spinel Lu2MgSe4 | HSE | theoretical minimum vertical gap between the valence and conduction bands 2.26 eV
Sr6MgH12Br2 in P-3 | r²SCAN | theoretical minimum vertical gap between the valence and conduction bands 4.11 eV
gamma′-V2O5 in Pnma | HSE | theoretical minimum vertical gap between the valence and conduction bands 3.31 eV [experiment: V2O5 (Pmmn): smallest direct gap 2.3 eV (powder, diffuse reflectance)]
LuRhF6 in R-3 | r²SCAN | theoretical minimum vertical gap between the valence and conduction bands 2.61 eV
Al3AsO6 in P-3 | HSE | theoretical minimum vertical gap between the valence and conduction bands 6.03 eV
monoclinic CaGe2O5 | HSE | theoretical minimum vertical gap between the valence and conduction bands 4.75 eV
Li2SiF6 in P-3m1 | HSE | theoretical minimum vertical gap between the valence and conduction bands 9.12 eV
ScI3 in P63/mcm | HSE | theoretical minimum vertical gap between the valence and conduction bands 2.09 eV
AgSb2Se3I in P21/m | r²SCAN | theoretical minimum vertical gap between the valence and conduction bands 0.78 eV
Sr2ScTaO6 in P21/c | HSE | theoretical minimum vertical gap between the valence and conduction bands 5.16 eV
Na4InBr5 in I4/mmm | HSE | theoretical minimum vertical gap between the valence and conduction bands 1.72 eV
Cd3Br2F4 in R-3m | HSE | theoretical minimum vertical gap between the valence and conduction bands 3.33 eV
KGeIO6 in P312 | HSE06+D3 | theoretical minimum vertical gap between the valence and conduction bands 5.04 eV | ρ 4.34 g/cm3 | signed distance to the hull of all other phases (positive above) 20 meV/atom
KAg2SbS4 in I-42m | r²SCAN | theoretical minimum vertical gap between the valence and conduction bands 1.53 eV
Rb2NaH2(BH4) in P3m1 | HSE | theoretical minimum vertical gap between the valence and conduction bands 4.25 eV
CsAsO2 in Pc | HSE | theoretical minimum vertical gap between the valence and conduction bands 4.64 eV